First-principles data

- YPSe4 (P-1), sheet, 2 layers: r2SCAN+D3(BJ) ionisation energy 6.15 eV
- La2CrO6 (C2/c): HSE calculated minimum vertical band gap 3.567 eV [experiment: band gap 2.39 eV (powder, diffuse reflectance absorption edge)]
- hexagonal FrMnBr3 (10-10) (P6_3/mmc), slab thickness = 6.6 Å: r²SCAN (remark: not the ground state) highest spin magnetic moment among all atomic sites 4.595 Bohr magnetons
- trigonal Zr2CN (P3m1): HSE electronic density of states near the Fermi level (within about 0.4 eV) 0.202 states/eV per atom
- rhombohedral ordered OsSi0.75Ge0.25 (R3): r²SCAN E_onset (α = 10 μm⁻¹) 1.173 eV, reflectivity at 589 nm 47.12 %, 589 nm refractive index 4.662, imaginary refractive index (589 nm) 1.791, 193 nm refractive index 3.286, imaginary refractive index (193 nm) 2.320
- triclinic ordered Sn0.3125Ge0.125Si0.5625 (P1), neutral Si_Ge (next to 1 Ge, 1 Si and 2 Sn), 32-atom supercell, elemental reference states: GGA-PBEsol formation enthalpy 0.05 eV
- α-Zr2N2S: GGA-PBEsol calculated band-gap energy 0.52 eV [experiment: Zr2N2S (P63/mmc): optical gap 2.9 eV (film, nanostructure, 99 nm, ellipsometry)]
- Zr2PdH2 (I4/mmm), (100) surface, 9.5 Å film: HSE work function Φ 3.68 eV